DFT results

| Formula | Symmetry | System | Method | Volume [Å³/atom] | lab value |
|---|---|---|---|---|---|
| ordered Hf0.6Ti0.4N | R-3m | under biaxial strain of -1.5% in the (0001) plane | DFT (PBEsol) | 10 | - |
| Ba3NP | Pm-3m | - | DFT (PBEsol) | 31 | - |
| L1₁-ordered PtCu | - | - | SevenNet-0 (machine-learned potential) | 14 | - |
| CaRh2O4 | Fd-3m | uniaxial strain ε = +4.5% along [111] | DFT (PBE) | 13 | unstrained CaRh2O4 (Pnma): volume = 10.48 Å³/atom (diffraction) |
| InGaSe2 | R3m | at 2 GPa | SevenNet-0+D3(BJ) (machine-learned potential) | 26 | - |
| TaNb3C4 | Pmmm | +3% uniaxial strain along [001] | r2SCAN meta-GGA | 11 | - |
| ordered CaTe0.5Se0.5 | P4mm | P4mm-ordered, unlike-pair fraction 33% | DFT (PBEsol) | 28 | - |
| rutile vanadium(IV) oxide | P4_2/mnm | - | DFT (PBE) | 10 | volume = 9.77 Å³/atom (diffraction) |
| FeNbAs2Cl2 | P-6m2 | no spin | PBE+D3(BJ) | 18 | - |
| ZnHfP2 | R3m | at 4 GPa | DFT (PBE) | 22 | - |
| InScAl2N4 | P3m1 | +1% biaxial strain in the (10-10) plane | DFT (PBE) | 13 | - |
| K6CSe | P-6m2 | - | PET-MAD-S 1.6 (machine-learned potential) | 34 | - |
| In2PAs | Pm | Pm order with 56% unlike pairs | DFT (PBEsol) | 27 | - |
| ordered Ni2Si0.25Ge0.75 | P-6m2 | - | r2SCAN meta-GGA | 11 | - |
| Nb4CN3 | Cmmm | - | LAK | 11 | - |
| RuO4 (ruthenium tetraoxide) | P-43n | - | r2SCAN+rVV10 | 14 | - |
| CuGaO2 (copper(I) gallium oxide) | P3m1 | - | r2SCAN+D4 | 12 | CuGaO2 (R-3m): volume = 11.32 Å³/atom (diffraction) |
| ordered Sn0.4375Ge0.125Si0.4375 | P3m1 | under an applied pressure of 3 GPa | GFN1-xTB (tight binding) | 26 | - |
| Si3Ge2Sn | P3m1 | uniaxial strain ε = -1% along [0001] | CHGNet 0.3.0 (machine-learned potential) | 24 | - |
| Hf4CoIr3Sb4 | P-43m | - | MACE-MPA-0 (machine-learned potential) | 21 | - |
| NaBiF2Br2 | P4mm | +1% biaxial strain in the (001) plane | SevenNet-l3i5 (machine-learned potential) | 20 | - |
| CaMnCO5 | Cm | - | PBE+U | 14 | - |
| Lu2ScAlO6 | I4/m | under an applied pressure of 4 GPa | DFT (PBEsol) | 11 | - |
| hcp Hf | P63/mmc | +1% uniaxial strain along [11-20] | DFT (PBE) | 23 | unstrained Hf (P63/mmc): volume = 22.35 Å³/atom (diffraction) |